Simulation summary

LAK run on rhombohedral SrGa2TiO6 (No. 155), lattice fixed to that of SrAl2TiO6 finished: calculated VBM–CBM gap = 2.21 eV
GW (G0W0@PBE) run on cubic GaN finished: calculated VBM–CBM gap = 2.62 eV [measured: band gap = 3.3 eV (cubic)]
HSE06@PBE run on monoclinic Mg2CdZnSe4 (No. 6) finished: calculated VBM–CBM gap = 2.38 eV
optB88-vdW run on hexagonal Al2B2N3P (No. 187) finished: calculated VBM–CBM gap = 0.00 eV
GGA-PBEsol run on monoclinic Nb6C5, +4.5% isotropic strain within the (010) plane finished: calculated VBM–CBM gap = 0.00 eV [measured: unstrained Nb6C5 (phase not stated): band gap = 0 eV (a metal, no gap)]
PBE+D3(BJ) run on MgZnO2 (C2/m) finished: calculated VBM–CBM gap = 2.15 eV [measured: Mg0.5Zn0.5O (alloy): band gap = 4.5 eV (film, metastable solid solution)]
r2SCAN+D4 run on orthorhombic SiP2 (No. 55), +4.5% shear, axes [010] and [001] finished: calculated VBM–CBM gap = 1.35 eV [measured: unstrained SiP2 (Pbam): optical gap = 1.89 eV (300 K, optical absorption)]
HSE06 hybrid DFT run on hexagonal GaAl2N3 (No. 186) finished: calculated VBM–CBM gap = 4.34 eV [measured: GaAl2N3 (alloy, P63mc): band gap = 4.87 eV (film, optical transmittance and reflectance)]
revTPSS run on tetragonal HfTiO4 (No. 109), under 15 GPa pressure finished: calculated VBM–CBM gap = 2.57 eV [measured: HfTiO4 (orthorhombic, Pbcn): optical gap = 3.42 eV (film, as deposited, indirect allowed transition, XPS Hf:Ti 0.48:0.52, optical absorption)]
HSE06@PBE run on tetragonal YNbO4 (No. 115), under 5 GPa pressure finished: calculated VBM–CBM gap = 3.79 eV [measured: YNbO4 (C2/c) at ambient pressure: optical gap = 4.4 eV (luminescence excitation spectrum)]
PBE0 run on cubic PbTiO3 (Pm-3m) finished: calculated VBM–CBM gap = 3.46 eV
HSE06 hybrid DFT run on rutile TiO2 (P42/mnm) finished: calculated VBM–CBM gap = 3.39 eV [measured: band gap = 3.0 eV (rutile)]
GW (G0W0@LDA) run on RbNaHI (P4mm) finished: calculated VBM–CBM gap = 5.28 eV
GGA-PBE run on monoclinic Ge5Si11 (No. 6) finished: calculated VBM–CBM gap = 0.46 eV
GGA-PBEsol run on tetragonal HfZr2TiO8 (No. 121), +1% [110] uniaxial strain finished: calculated VBM–CBM gap = 3.37 eV
PBE0 run on trigonal In2Ga3AlAs6 (No. 156), -0.5% isotropic strain within the (0001) plane finished: calculated VBM–CBM gap = 1.52 eV